Rb2LiLa(BO3)2 (P21/c): theory against experiment

Volume: calculated: DFT-r2SCAN 15.02 Å³/atom | lab: 15.03 Å³/atom (296 K, diffraction)